crystal	symmetry	case	theory	remark	volume [A^3/atom]	experiment
I6In2KY	R3	-	DFT (PBEsol)	-	44	-
Al2V	I4/mmm	-	r2SCAN+D3(BJ)	not the ground state	14	-
wilkmanite (trinickel tetraselenide)	C2/m	-	MACE-MPA-0 (machine-learned potential)	-	17	volume = 16.79 Å³/atom (diffraction)
Cd6S5Se	R3m	at 1 GPa	Stillinger-Weber (force field)	-	25	-
wurtzite aluminium nitride	P6_3mc	-	r2SCAN meta-GGA	-	10	volume = 10.43 Å³/atom (diffraction)
N6Sr	Fddd	-	SCAN+rVV10	-	15	-
NiRu2W3	P4/mmm	-	r2SCAN meta-GGA	-	14	-
Sc2Te3	Fddd	+1% biaxial strain in the (100) plane	MACE-MPA-0 (machine-learned potential)	-	31	unstrained Sc2Te3 (Fddd): volume = 29.41 Å³/atom (298 K, diffraction)
AlH6Rh	R-3m	-	DFT (PBEsol)	-	7	-
IrSnTe4	P2/m	-	HSE06+D3(BJ)	-	25	-
Cu2Pd2Sn	C2/m	-	r2SCAN meta-GGA	-	15	-
VTe2 (vanadium(IV) telluride)	R3m	at 0.5 GPa	optPBE-vdW	-	26	VTe2 (C2/m) at ambient pressure: volume = 24.47 Å³/atom (diffraction)
Li2Na2O2S2Zr	C2/m	-	MACE-MPA-0 (machine-learned potential)	-	15	-
AuCoNi2Se8	C2/m	-	r2SCAN meta-GGA	-	20	-
Li2SeTa2Te3	P3m1	at 1 GPa	HSE06 hybrid DFT	-	21	-
HgZnSTe	R3m	-	DFT (PBEsol)	-	27	-